First-principles data

Ba1 Sr1 Te2 (P4/mmm, #123) / GGA-PBEsol / shear modulus (VRH average) 19.41 GPa / Hill Young's modulus EH 48.86 GPa / maximum zone-centre phonon frequency ω_max of the modelled cell 120.1 cm-1 / E_mix (ref. BaTe and SrTe, both Fm-3m) 20.60 meV per atom / isotropic Poisson ratio (VRH) 0.258 / isotropic aggregate VP 3.424 km s⁻¹
AlSb (F-43m), at 6 GPa / LDA / shear modulus (VRH average) 29.98 GPa / Hill Young's modulus EH 80.12 GPa / stiffness matrix element C11 107.6 GPa / stiffness matrix element C12 68.33 GPa / stiffness matrix element C44 39.83 GPa [experiment: AlSb (F-43m) at ambient pressure: shear modulus = 32.5 GPa (isotropic average), Young's modulus = 83 GPa (polycrystal, 298 K), C11 = 87.7 GPa, C12 = 43.4 GPa; AlSb (cubic ZnS structure, F-43m) at ambient pressure: C44 = 41.6 GPa]
C1 Mo1 V1 (P3m1, #156) / PET-OMat-S (machine-learned potential) / shear modulus (VRH average) 115.7 GPa / Hill Young's modulus EH 298.0 GPa / stiffness matrix element C11 449.4 GPa / stiffness matrix element C12 124.4 GPa / stiffness matrix element C13 145.0 GPa / stiffness matrix element C33 386.8 GPa
AlB2-type HfB2, pressurized to 10 GPa / PET-OMAD-S (machine-learned potential) / shear modulus (VRH average) 229.5 GPa / Hill Young's modulus EH 533.6 GPa / stiffness matrix element C11 602.4 GPa / stiffness matrix element C12 68.29 GPa / stiffness matrix element C13 158.7 GPa / stiffness matrix element C33 407.8 GPa [experiment: HfB2 (P6/mmm) at ambient pressure: shear modulus = 223 GPa (ceramic), Young's modulus = 500 GPa (polycrystal)]